TaNi$_2$Al$_3$ (P4/mmm, tetragonal); PBEsol; cell volume per atom: 13.2 Å3/atom
Li$_2$RaSnSe$_4$ (I$\bar{4}$2m, tetragonal); r2SCAN; cell volume per atom: 28.3 Å3/atom
Co3PtNi2 (C2/m); PBEsol; cell volume per atom: 11.3 Å3/atom
BaSb$_2$ (I4$_1$/amd, tetragonal); r2SCAN; cell volume per atom: 33.2 Å3/atom [measured: BaSb2 (P21/m): volume = 34.73 Å³/atom (293 K, diffraction)]
Sc$_5$CuSe$_5$S$_3$ (Cm, monoclinic); PET-MAD-S 1.6 (machine-learned potential); cell volume per atom: 23.0 Å3/atom
RuCoNiCu$_2$Al$_5$ (Amm2, orthorhombic); HSE12s; cell volume per atom: 12.7 Å3/atom
SrHSBr (P6$_3$mc, hexagonal); r2SCAN; cell volume per atom: 28.3 Å3/atom
δ-Al$_3$Ni$_2$ (P$\bar{3}$m1, trigonal); HSE06; cell volume per atom: 13.5 Å3/atom
InAl$_4$N$_2$P$_3$ (Cm, monoclinic); PBEsol; cell volume per atom: 17.2 Å3/atom
PdAu$_3$In$_3$Sn$_3$ (P3m1, trigonal); PBEsol; cell volume per atom: 22.5 Å3/atom
PdAu$_4$In (C2/m, monoclinic); r2SCAN; cell volume per atom: 17.5 Å3/atom
La$_2$Au$_2$Al (P4/mbm, tetragonal); r2SCAN; cell volume per atom: 25.9 Å3/atom
CuAgHgSnS$_2$Se$_2$ (P1, triclinic); r2SCAN; cell volume per atom: 24.5 Å3/atom
La2Pd5Pt3Al6 (Pm); SevenNet-0 (machine-learned potential); cell volume per atom: 18.1 Å3/atom
Ag4Si2TeSe5 (Cm); PBEsol; cell volume per atom: 24.9 Å3/atom
Rb$_2$OsO$_4$ (I$\bar{4}$2m, tetragonal); OFR2; cell volume per atom: 24.0 Å3/atom
CrMnSe$_4$ (P2/m, monoclinic); rVV10; cell volume per atom: 21.0 Å3/atom
Ca$_2$BiAsO$_6$ (Cmc2$_1$, orthorhombic); OFR2; cell volume per atom: 14.5 Å3/atom [measured: volume = 14.75 Å³/atom (diffraction)]
Sc3Hf4Zr4 (Immm); r2SCAN; cell volume per atom: 23.2 Å3/atom
TaRu$_2$In (Fm$\bar{3}$m, cubic); r2SCAN; cell volume per atom: 15.9 Å3/atom
Ru$_4$CuAl$_5$ (P4/mmm, tetragonal); PBEsol; cell volume per atom: 13.1 Å3/atom
AgCdGaSe$_3$ (Cc, monoclinic); HSE06; cell volume per atom: 26.4 Å3/atom
BaNb$_2$O$_6$ (C2/m, monoclinic); r2SCAN; cell volume per atom: 15.7 Å3/atom [measured: BaNb2O6 (P21/c): volume = 13.86 Å³/atom (diffraction)]
Cs2TaCl4I2 (I4/mmm); MACE-MPA-0 (machine-learned potential); cell volume per atom: 37.9 Å3/atom
CdCu$_2$O$_3$ (Pmmn, orthorhombic); r2SCAN; cell volume per atom: 11.9 Å3/atom
trigonal BaSi2 (P-3m1); PBEsol; cell volume per atom: 24.6 Å3/atom [measured: volume = 25.20 Å³/atom (diffraction)]
WSSe (Pnnm, orthorhombic); HSE06+D3; cell volume per atom: 19.1 Å3/atom
ZrV$_2$WC$_2$ (Pmma, orthorhombic); PBEsol; cell volume per atom: 12.1 Å3/atom
Pt$_3$AgCu$_4$ (Pmm2, orthorhombic); HSE06; cell volume per atom: 14.0 Å3/atom
MgAlGaO$_4$ (Imma, orthorhombic); LDA; cell volume per atom: 9.8 Å3/atom
Sr$_2$Au$_4$SnGe$_3$ (P$\bar{4}$m2, tetragonal); PBEsol; cell volume per atom: 21.9 Å3/atom
TiFeP (P$\bar{6}$2m, hexagonal); PBEsol; cell volume per atom: 12.0 Å3/atom